Calculated properties

zinc-blende aluminum arsenide (F-43m); HSE06 hybrid DFT; computed band gap: 2.12 eV [experiment: band gap 2.16 eV (cubic, indirect)]
magnesium cyanamide (R-3m); r2SCAN meta-GGA; electron effective mass: 0.94 m_e
NaNbS2 (P63/mmc), uniaxial [0001] strain of -0.5%; DFT (PBEsol); hole mass (harmonic mean over directions): 0.629 m_e
Na (C2/m); EAM (force field) (remark: doubtful: it relaxed to a cell whose proportions differ from the given one's by over 8%); volume: 41.2 Å³/atom [experiment: Na (Im-3m): volume 39.49 Å³/atom (293 K, diffraction)]
ruthenium diselenide (Pnnm); DFT (PBEsol); bulk modulus: 150 GPa
2H delafossite YCuO2; PET-OMAD-S (machine-learned potential); bulk modulus: 124 GPa
CuAu-ordered GaAlN2 (P-4m2), under biaxial strain of +1% in the (001) plane; revPBE; computed band gap: 2.82 eV
TaNbC2 (P4/mmm), periodic 1/1 multilayer; DFT (PBEsol); resistivity times mean free path, ρλ (mean over directions): 7.158 10⁻¹⁶ Ω m²; resistivity times mean free path, ρλ (in the basal plane): 7.190 10⁻¹⁶ Ω m²; resistivity times mean free path, ρλ (along c): 7.095 10⁻¹⁶ Ω m²; Poisson's ratio (Hill average): 0.240; longitudinal speed of sound in a polycrystal: 7.371 km/s; transverse speed of sound in a polycrystal: 4.309 km/s